Calculated properties

* MgGeO3 (magnesium metagermanate) [Pmma, #51]: HSE06+D3(BJ) calculated lowest direct bandgap 4.143 eV; vs lab value: MgGeO3 (Pbca): optical gap 5.68 eV (polycrystal, 295 K, diffuse reflectance)